Computed values

Ti2NbCN2 [Immm], (001) surface, 18.3 Å film / PBE / work function 3.19 eV
monoclinic PdPtSi₂ [P2₁/m, No. 11] / PET-MAD-S 1.6 (machine-learned potential) / volume 15.0 Å³/atom
orthorhombic SnSSe [Imma, No. 74] / LDA / calculated band gap 0.30 eV; vs experimental value: SnSSe (alloy, P-3m1): band gap = 1.59 eV (nanostructure, diffuse reflectance)
orthorhombic SnSi₂C₃ [Imm2, No. 44] / rev-vdW-DF2 / lattice constant a 2.810 Å / lattice constant b 3.135 Å / lattice constant c 19.45 Å / density 4.088 g/cm³ / mean distance to the nearest neighbour 1.836 Å / mean spacing of the layers 9.724 Å